{"formula": "β-Ag2Te", "xc": "B3LYP", "theoretical E_g [eV]": 0.43, "lab value": "band gap 0.06 eV (bulk)"}
{"formula": "IrAs3", "sg": "Im-3", "xc": "r2SCAN0", "theoretical E_g [eV]": 1.43}
{"formula": "trigonal Ca3Ga3TaSi2O14", "sg": "#150", "xc": "PBE0", "theoretical E_g [eV]": 6.63}
{"formula": "bertrandite Be4Si2O7(OH)2", "xc": "r2SCANh", "theoretical E_g [eV]": 7.59}
{"formula": "hexagonal Hg3AsS4Br", "sg": "#186", "xc": "r2SCAN+rVV10", "theoretical E_g [eV]": 1.72, "lab value": "optical gap 2.43 eV (taken as an indirect gap, at room temperature, from a Tauc plot of absorption, on a single crystal)"}
{"formula": "trigonal Pd3P2S8", "sg": "#164", "case": "on the r2SCAN+rVV10 structure", "xc": "G0W0@r2SCAN, plus r2SCAN's shift by spin-orbit coupling", "theoretical E_g [eV]": 2.56, "lab value": "optical gap 2.2 eV (approximate value)"}
{"formula": "PbCl2-type ThS2", "xc": "vdW-DF-cx", "theoretical E_g [eV]": 0.81}
{"formula": "tetragonal Na2ZnGe2Se6", "sg": "#140", "xc": "LDA", "theoretical E_g [eV]": 1.05, "lab value": "Na2ZnGe2Se6 (tetragonal): band gap 2.36 eV"}